First-principles data

* NbMoWReSe8 (Pmm2), -0.75% biaxial strain in the (010) plane: HSE06+D3(BJ) calculated E<sub>g</sub> 0.00 eV
* beta-iron disilicide, P = 4 GPa: hybrid DFT (HSE06) calculated E<sub>g</sub> 1.71 eV [experiment: FeSi2 (β, Cmce): band gap = 0.83 eV (single crystal, indirect, p-type, extrapolated to 0 K, exciton binding energy of 12.6 meV assumed, optical absorption)]
* orthorhombic BaCu<sub>2</sub>Se<sub>2</sub>: hybrid DFT (HSE06) calculated E<sub>g</sub> 1.73 eV [experiment: optical gap = 1.8 eV (roughly, at room temperature, by optical transmission and diffuse reflectance, on a polycrystal)]
* Hf<sub>2</sub>Ni<sub>2</sub>AlAs (I-42d), +1% strain applied along the [001] axis: hybrid DFT (HSE06) calculated E<sub>g</sub> 0.72 eV
* 1T-tin diselenide: DFT-LDA calculated E<sub>g</sub> 0.49 eV [experiment: band gap = 1.03 eV (CdI2 type, single crystal, 77 K, indirect, forbidden transitions, phonon energy ignored, optical absorption edge)]
* SrIn2SnO6 (R-3), +1% biaxial strain in the (0001) plane, other dimensions held: LAK calculated E<sub>g</sub> 2.90 eV
* NiSeO<sub>4</sub> (nickel selenate) (Cmcm): evGW@r2SCAN (remark: not the ground state) calculated E<sub>g</sub> 5.51 eV
* Cs2TiBr4I2 (C2/m), on the lattice of Rb2TiBr4I2: AM05 calculated E<sub>g</sub> 1.09 eV [experiment: unstrained Cs2TiBr4I2 (phase not stated): band gap = 1.38 eV]
* PdNb<sub>2</sub>Te<sub>6</sub> (C2/m), -4.5% strain applied along the [010] axis: hybrid DFT (HSE06) calculated E<sub>g</sub> 0.00 eV
* Na<sub>2</sub>SnCl<sub>4</sub> (Cmmm): SCAN+rVV10 calculated E<sub>g</sub> 3.26 eV
* beta-acetonitrile (MeCN) (Cmc2<sub>1</sub>), P = 1 GPa: evGW0@r2SCAN calculated E<sub>g</sub> 10.87 eV
* delafossite PdCoO<sub>2</sub> (R-3m): HSE12s calculated E<sub>g</sub> 0.00 eV [experiment: band gap = 0 eV (delafossite, metallic, no gap)]
* Rh<sub>5</sub>Ni (Cmmm): DFT (r2SCAN) calculated E<sub>g</sub> 0.00 eV
* Ag<sub>2</sub>InF<sub>5</sub> (Cmcm), -1% isotropic strain within the (010) plane: evGW0@r2SCAN calculated E<sub>g</sub> 4.15 eV
* cinnabar (mercury sulfide) (P3<sub>2</sub>21), -1.5% isotropic strain within the (11-20) plane: rev-vdW-DF2 (remark: doubtful: two programs disagree under rev-vdW-DF2) calculated E<sub>g</sub> 1.24 eV [experiment: unstrained HgS (red HgS, P3121): band gap = 2.1 eV]
* BiAgSeTe (R-3m): r2SCAN0 calculated E<sub>g</sub> 1.75 eV
* Pt<sub>4</sub>Cu<sub>3</sub>Al (I4/mmm), +2% biaxial strain parallel to (001), zero out-of-plane strain: AM05 calculated E<sub>g</sub> 0.00 eV
* C<sub>22</sub>H<sub>12</sub>S<sub>4</sub> (P-1), P = 3 GPa: HSE06+D3 calculated E<sub>g</sub> 2.10 eV
* Lu<sub>4</sub>AsTe<sub>3</sub> (Cmmm), using the Sc<sub>4</sub>AsTe<sub>3</sub> cell parameters: DFT (r2SCAN) calculated E<sub>g</sub> 0.00 eV
* HfZr<sub>2</sub>Si<sub>2</sub> (P3m1): HSE12s calculated E<sub>g</sub> 0.00 eV
* K2NaYCl6 (R-3), -1.5% biaxial strain in the (0001) plane: hybrid DFT (HSE06) calculated E<sub>g</sub> 6.81 eV
* CrRu8 (I4/mmm): DFT (PBEsol) calculated E<sub>g</sub> 0.00 eV
* LiO2Br (P42/ncm), +2.4% biaxial strain in the (001) plane, other dimensions held: r2SCAN-L calculated E<sub>g</sub> 1.92 eV
* open-framework silicon (Si24) (Cmcm): DFT-LDA calculated E<sub>g</sub> 0.40 eV [experiment: band gap = 1.3 eV (Si24, orthorhombic, direct, approximate value)]
* HfCr<sub>2</sub>TiN<sub>2</sub> (Pm), under +2.25% shear between [100] and [010]: hybrid DFT (HSE06) (remark: doubtful) calculated E<sub>g</sub> 0.00 eV
* RuIr<sub>2</sub>Ge (Fm-3m): TM calculated E<sub>g</sub> 0.00 eV
* Ca<sub>2</sub>PtO<sub>4</sub> (Cmmm), P = 6 GPa: DD-PBE0 calculated E<sub>g</sub> 3.70 eV
* MAX-phase V<sub>2</sub>GaC: HSEsol calculated E<sub>g</sub> 0.00 eV
* BaSrRhSi (R3m): DFT-LDA calculated E<sub>g</sub> 0.00 eV
* Pt3BiSb2 (Cmcm): hybrid DFT (HSE06) calculated E<sub>g</sub> 0.00 eV
* ZrIrAs (P4<sub>2</sub>/mmc): r2SCAN+SOC calculated E<sub>g</sub> 0.00 eV
* Sc<sub>4</sub>ZrAg<sub>5</sub> (P4/mmm): DFT-LDA calculated E<sub>g</sub> 0.00 eV